Calculated properties

Calculations on a Zn-for-Al substitution in Ti2AlC MAX phase (25% Zn) with PBE yield a density of electronic states g(E) within roughly 0.4 eV on either side of the Fermi level of 0.490 states/eV per atom.
Calculations on the zinc tin arsenide(11-20) surface in #156 (4.2 Å film) with HSEsol yield a theoretical E_gap of 1.93 eV. As measured, bulk ZnSnAs2 (high-temperature) has a band gap of 0.7 eV (298 K, approximate).
With PBE, we obtain for the NiCu(110) surface in #12 (9.6 Å film) a surface energy γ of 2.01 J m-2.
With SevenNet-l3i5+D3(BJ) (machine-learned potential), we obtain for BaSrZrTiO6 in #216 an incompressibility of 164 GPa.
With LDA, we obtain for the L12-ordered PtFe3(111) surface (4.3 Å film) a density of electronic states g(E) within roughly 0.2 eV on either side of the Fermi level of 1.407 states/eV per atom, a DOS spin polarization near EF of -65.04 % and a maximum local spin moment of 2.778 μB.
Calculations on HfZrGe2O8 in #6 with PBE yield an enthalpy of formation of -2.42 eV/atom.
With PBEsol, we obtain for the (001) surface of Ta2WSi6 in C222 (6.5 Å film) a density of electronic states g(E) within roughly 0.2 eV on either side of the Fermi level of 0.782 states/eV per atom.
Calculations on a (001) slab of nickel monosilicide (about 8 Å thick, with Pd for the outermost Ni) with PBE yield a WF of 4.56 eV.
Calculations on the GaAlAsSb(11-20) surface in #156 (4.2 Å film) with PBEsol yield an average nearest-neighbour interatomic distance of 2.465 angstrom and a separation of the film's two opposite outermost atomic planes of 2.910 angstrom.
With PBEsol, we obtain for the reidite-type hafnium silicate(001) surface (10.5 Å film) an ionisation energy of 7.47 eV.
With MACE-MPA-0 (machine-learned potential), we obtain for the Tl2As2TiS6(10-10) surface in #147 (11.4 Å film) a surface energy γ of 0.21 J m-2.
With PW91, we obtain for the ordered HgS0.5Se0.5(11-20) surface in #156 (6.4 Å film) (remark: doubtful: it includes the strain energy of another functional's geometry) a surface energy γ of 0.13 J m-2.
With LDA (VWN), we obtain for the ordered PbS0.5Se0.5(11-20) surface in #166 (8.5 Å film) (remark: doubtful: it includes the strain energy of another functional's geometry) a surface energy γ of 0.44 J m-2.
With PET-OMat-S (machine-learned potential), we obtain for CaAgP in #189 a volume per atom of 20.2 Å3/atom. Experiment gives CaAgP (P-62m) a volume of 19.93 Å³/atom (diffraction).
Calculations on an Al-for-Ga substitution in YSc2Ga2N5 in #166 (1 in 6) with r2SCAN+SOC (remark: doubtful: it includes the strain energy of another functional's geometry) yield a ΔE_sub of -2.11 eV.
Calculations on an atomically thin sheet of SnSb2Te4 (under +1% of biaxial strain in its plane) with PBE+D3(BJ) yield an E_vac − E_CBM of 4.38 eV.
With PBE, we obtain for the (100) surface of Li4AgCl5 in I4/mmm (5.6 Å film) a theoretical Eg (direct) of 1.384 eV.
With r²SCAN, we obtain for a neutral Al vacancy in rhombohedral LAO (40-atom cell) a net spin magnetization integrated over the cell of 3 μB and a maximum local spin moment of 0.223 μB.
With PET-OMAD-S (machine-learned potential), we obtain for Y2HfB6 in #166 a Hill-averaged shear modulus GH of 170.4 GPa, a VRH Young's modulus of 388.8 GPa, a highest Γ-point phonon frequency of the simulation cell of 708.9 1/cm, an enthalpy of mixing ΔH_mix from the P6/mmm end members YB2 and HfB2 of 16.84 meV/atom, a polycrystalline Poisson's ratio ν (Hill average) of 0.141 and an aggregate compressional wave velocity VP of 7.616 km/s.
With PBE+rVV10L, we obtain for an atomically thin sheet of 3R-molybdenum disulphide in #160 (2 layers) a cleaving energy of 0.33 J m-2.
Calculations on Cu substituting for Au in purple plague (AuAl2) in Fm-3m (1 in 16) with PBEsol yield a ΔE_sub of 0.83 eV.
With HSE06@PBE, we obtain for the InAl2P2As(100) surface in #44 (4.0 Å film) an ionisation energy of 6.12 eV.
With PBEsol, we obtain for the hafnium diselenide(001) surface in #14 (13.2 Å film) a theoretical E_gap of 0.95 eV. Experimentally, bulk HfSe2 (P-3m1) has a band gap of 1.13 eV.
With HSE06@PBE, we obtain for an atomically thin sheet of cadmium chloride in #166 (3 layers) an E_vac − E_CBM of 3.90 eV.
With PBEsol, we obtain for Cd2SeTe in P1 a theoretical widest DOS gap near the Fermi level EF of 0.318 eV and a theoretical HOMO-LUMO gap of 0.318 eV.
Calculations on the (110) surface of In2Si2O7 in C2/m (10.5 Å film) with PBE+D3 yield an ionisation energy of 7.11 eV.
With PBEsol, we obtain for the silver(II,III) oxide(010) surface in #14 (4.6 Å film) a WF of 6.35 eV.
Calculations on tungsten dinitride in #194 with PET-OMat-S (machine-learned potential) yield a volume per atom of 9.7 Å3/atom. In experiments on WN2 (R-3m), the volume is 13.18 Å³/atom (diffraction).
With LDA, we obtain for lacunar spinel Mo4GaSe8 a magnetic moment of 0.00 μ_B/atom.
With PBEsol, we obtain for digallium pentatelluride in #87 (remark: doubtful) an average ε∞ of 17.41 and a directionally averaged long-wavelength refractive index of 4.172.
With HSE06@PBE, we obtain for the (110) surface of CsTlClI in P4mm (7.0 Å film) a theoretical E_gap of 4.03 eV.
With PBEsol, we obtain for the (100) facet of costibite (cobalt antimony sulfide) (5.4 Å film) a surface energy γ of 1.29 J m-2.